| Compound | Space group | System | Theory | Result | measured |
|---|---|---|---|---|---|
| BeCaRhSi2 | P4/nmm | - | PBE | density ρ 4.30 g/cc; ΔE vs. competing phases 24 meV/atom; energy of cohesion 4.69 eV atom⁻¹; density of states at the Fermi level 0.29 per eV per atom | - |
| BrCaGa | P4/nmm | - | r2SCAN+rVV10 | formation energy per atom -1.24 eV atom⁻¹ | - |
| BiI6LiSn | P312 | - | r2SCAN+rVV10 | Fröhlich α_e 2.36; large electron polaron binding energy 42.8 meV; average LO phonon energy 18 meV; ε_static (polaron model input) 43.0 | - |
| Br2Hf2N | P-3m1 | - | r2SCAN+rVV10 | net spin moment 0.00 μB per atom | - |
| ThBe2Ge2 | P-3m1 | - | r2SCAN | net spin moment 0.00 μB per atom | - |
| BaMo2N4 | I-4 | - | r2SCAN | flat-surface absorptance averaged over the solar spectrum 58 %; visible light transmittance of a film 200 nm thick 2 %; ratio of the second-largest to the largest principal plasma energy 1; reflectance (555 nm) 16 %; Q_LSP (−ε′/ε″) at 555 nm 0.00; difference in %R between polarizations (λ = 555 nm) 5 points | - |
| Ti2AlO | P63/mmc | - | anisotropic Eliashberg theory in PBEsol | anisotropic Eliashberg T_c 5.1 K | - |
| Ca2GaSi3 | R3m | - | r2SCAN | volume per atom 22.4 Å3/atom | - |
| NbO4Sb | Pna21 | - | r2SCAN, static, by perturbation theory | static powder d_eff 4.01 pm/V; maximum co-polarised NLO coefficient d in the static limit 6.65 pm/V | - |
| c-boron nitride | - | temperature: 300 | r2SCAN | max. principal κ_L (300 K, BTE, r2SCAN) 850.32 W m-1 K-1; κ_L (avg., isotopically pure, 300 K, r2SCAN-BTE) 1881.94 W m-1 K-1; Γ_4ph/Γ_total of heat-carrying phonons at 300 K (r2SCAN, BTE) 1 %; phonon mean free path at which the normalized cumulative κ_L reaches 0.5 (BTE with r2SCAN, T = 300 K) 316.8 nm; κ_ph,a (300 K, r2SCAN BTE) 850.32 W m-1 K-1; κ_L along b at 300 K (r2SCAN, phonon BTE) 850.32 W m-1 K-1 | thermal conductivity 760 W/(m K) (300 K) |
| AgBiF4 | P4/mmm | temperature: 300 | PET-OMAD, anharmonic (SCPH), at 300 K (on a structure that the potential relaxed and DFT didn't) | volume at 300 K from SCPH with a machine-learned potential 15.42 Å3/atom | - |
| GaGeSe | P63mc | - | HSE06 with spin-orbit coupling | difference between the direct and fundamental band gaps (HSE06+SOC) 0.00 eV; HSE06 band gap reduction due to spin-orbit coupling 0.04 eV | - |
| La4Pb3 | I-43d | - | PBEsol | full-QHA α_V/3 at 300 K (PBEsol) 11.3 10⁻⁶/K; fraction of the positive expansion contribution compensated by NTE modes (mode Grüneisen parameter γ_i < 0) at 300 K, calculated with PBEsol 0.0 % | - |
| Cs2In2Mg4P3 | I4/mmm | wavelength: 633, thickness: 10 | r2SCAN, for the best-conducting or the mean polarisation | ħω_p of the lowest plasmon (most conductive polarisation or polarisation average) 2.34 eV | - |
| TlBiS2 | Fd-3m | - | r2SCAN+rVV10 | CBM effective mass 0.18 m_e | - |
| CuAsSe | Pnma | - | r2SCAN | density ρ 5.62 g/cc; energy of cohesion 3.27 eV atom⁻¹; density of states at the Fermi level 0.087 per eV per atom | CuAsSe (Pbcn): density 5.5 g/cm³ (single crystal, measured density) |
| Br2S2Sn3 | C2/m | - | r2SCAN+rVV10 with independent particles and HSE06's gap, at long wavelengths | long-wavelength birefringence in the independent-particle approximation 0.186; static refractive index in the independent-particle approximation 2.93 | - |
| CaYRh4 | F-43m | - | PBE | theoretical E_gap 0.00 eV | - |
| F6Ga3LiO2 | P-3m1 | - | r2SCAN | formation energy per atom -2.69 eV atom⁻¹ | - |
| CsKSnClF3 | P21/m | - | r2SCAN+rVV10 | formation energy per atom -2.57 eV atom⁻¹ | - |
| quaternary Heusler CoMnNiSn | - | - | r2SCAN | density ρ 8.79 g/cc; ΔE vs. competing phases -25 meV/atom; energy of cohesion 4.18 eV atom⁻¹; density of states at the Fermi level 0.22 per eV per atom | - |
| GaGe2MnNi | P4/nmm | - | r2SCAN | net spin moment 0.00 μB per atom | - |
| NaNb3O9Zn | Cc | - | PBE0 | theoretical minimum direct band gap 3.98 eV; density ρ 4.99 g/cc | - |
| NaHgF3 | R3c | - | DD-r2SCANH with spin-orbit coupling | theoretical E_gap 5.62 eV | - |
| Ba3H12Ir2 | P-3m1 | - | r2SCAN | formation energy per atom -0.67 eV atom⁻¹ | - |
| LiNSr | Pnma | - | optB86b-vdW | density ρ 3.66 g/cc; ΔE vs. competing phases -22 meV/atom | - |
| CuS7Sm3Sn | P63 | - | r2SCAN, for one domain at 0 K | absolute c-axis piezoelectric strain coefficient d_33 41.1 pC/N | - |
| TaBO4 | I41/amd | - | HSE06 | formation energy per atom -2.80 eV atom⁻¹ | - |
| lutetium oxysulfide | P-3m1 | - | rev-vdW-DF2 | net spin moment 0.00 μB per atom | - |
| lithium superoxide | I4/mmm | - | optB86b-vdW | maximum local magnetic moment 0.28 μB; magnetic polarization J 0.00 T; E(lowest non-FM order) − E(FM) -9 meV per magnetic atom | - |
| Th2Sb2AsS | P4mm | - | r2SCAN | electron-phonon resistivity at 300 K along the direction of highest conductivity 10.45 μΩ-cm; maximum-to-minimum directional resistivity ratio 53.04; phonon contribution to the resistivity at 77 K (Ziman formula, r2SCAN meta-GGA) 2.82 μΩ-cm; phonon-limited (1/ρ)(dρ/dT) at T = 300 K from r2SCAN 0.352 % per K; r2SCAN Drude scattering time τ at 300 K 13.3 fs; intraband plasma energy at the r2SCAN level 4.86 eV | - |
| LiO4RbW | I-4 | - | an optimally tuned hybrid (PBE-based, with a spin-orbit correction) | theoretical lowest direct band gap minus fundamental band gap from the optimally tuned hybrid 0.00 eV | - |